In experiments on As2O3 (P21/c), the volume is 15.41 Å³/atom (diffraction).
Task: estimate the DFT-LDA result for As2O3 in P-1.
Answer: average volume per atom 16.0 Å^3/atom

Q: What does DFT (PBE) give for SrOsPtB2 in Fdd2?
A: The average volume per atom is 15.8 Å^3/atom.

Task: estimate the r2SCAN+U result for LiCoF4 in I41md.
Answer: ρ 3.74 g/cc and energy above the convex hull of competing phases 22 meV per atom

Q: What does hybrid DFT (HSE06) give for YbCuBi in P6_3mc, hexagonal?
A: The computed electronic band gap is 0.00 eV.

Q: What does r2SCAN+U give for MgV4O5 in R3m, rhombohedral?
A: The magnetic moment per atom is 0.00 μ_B/atom.

Task: estimate the r2SCAN+rVV10 result for GeSb2Te4 in R3m, rhombohedral.
Answer: average volume per atom 31.1 Å^3/atom

Q: What does RPBE give for PCl5 in P-43m (compare: elements)?
A: The Eg (RPBE) is 1.91 eV.

Q: What does DFT (PBE) give for ZrGa4 in I4/mmm (no spin)?
A: The ρ is 6.81 g/cc, the cohesive energy Ec is 3.72 eV atom⁻¹ and the electronic density of states at the Fermi level N(EF) is 0.33 per eV per atom.

Q: What does DFT (PBE) give for Gd2Be2O5 in C2/c?
A: The magnetic moment per atom is 0.00 μ_B/atom.

Q: What does DFT (r2SCAN) give for SrCo5Ga6 in P6/mmm?
A: The magnetic moment per atom is 0.00 μ_B/atom.

Task: estimate the DFT (PBE) result for Tl5Te2Br in I4/mcm, tetragonal.
Answer: average volume per atom 35.5 Å^3/atom

Task: estimate the DFT (r2SCAN) result for KAl(CO3)2 in R-3c, rhombohedral.
Answer: computed smallest direct gap 5.77 eV